Calculated properties

crystal & symmetry & system & functional & remark & result & lab value \\
\hline
CaLa2Ir & R3m & - & AM05 & - & heat of formation -0.36 eV atom⁻¹ & - \\
L12 TaRh3 & - & -2.4% uniaxial deformation along [001] & TM & - & volume 14.3 A^3/atom & unstrained TaRh3 (Pm-3m): volume = 14.38 Å³/atom (diffraction) \\
Ba2BeN2 & I4/mmm & +0.75% uniaxial deformation along [100] & GGA-PBEsol & - & volume 19.9 A^3/atom & - \\
Li5CuO4 & C2/m & - & mBJ & doubtful & hole eff. mass (directional harmonic avg.) 3.079 mₑ & - \\
TaV2C3 & P4/nmm & - & GGA-PBEsol & - & heat of formation -0.53 eV atom⁻¹ & - \\
spinel CdIn2O4 & Fd-3m & -2% biaxial strain in the (110) plane & PET-OMat-S (machine-learned potential) & - & ΔE vs. the undeformed cell 7.055 meV atom⁻¹; direction-averaged in-plane stress σip (positive for tension) -3.892 GPa & - \\
W8Hg & I4/mmm & same cell size and shape as Ta8Hg & mTASK & - & electronic DOS in a window of about ±0.2 eV centered on the Fermi energy 0.718 states/eV per atom & - \\
TaZrMn4 & F-43m & - & GGA-PBEsol & - & elastic stiffness constant C44 60.95 GPa; largest atomic spin magnetic moment 0.770 μB; Poisson's ratio (Hill) 0.376; longitudinal acoustic velocity (polycrystalline average) 5.486 km/s; transverse elastic wave velocity in the polycrystal 2.448 km/s; Debye temperature (elastic) 347.2 K & - \\
BaPtBiO6 & P312 & - & HSE & - & electronic DOS in a window of about ±0.2 eV centered on the Fermi energy 0.747 states/eV per atom & - \\
BN & F-43m & +1.2% uniaxial strain along [001] & GGA-PBEsol & - & lowest optical phonon frequency at Γ (imaginary shown as negative) 1036 cm-1; average κL at room temperature 862.1 W m⁻¹ K⁻¹; phonon thermal conductivity perpendicular to the c-axis at room temperature 867.2 W m⁻¹ K⁻¹; phonon thermal conductivity along the c-axis at room temperature 852.0 W m⁻¹ K⁻¹; orientation-averaged phonon thermal conductivity at room temperature for isotopically pure material 1828 W m⁻¹ K⁻¹ & unstrained BN (cubic, F-43m): thermal conductivity = 6 W/(cm K) (polycrystal), thermal conductivity = 740 W/(m K) (296 K), thermal conductivity = 6 W/(cm K) (300 K) \\
gamma′-AlPt3 & - & - & HISS & - & theoretical VBM–CBM gap 0.00 eV & - \\
TaNb2N3 & P4/mmm & - & PBEsol+DMFT & - & theoretical VBM–CBM gap 0.00 eV & - \\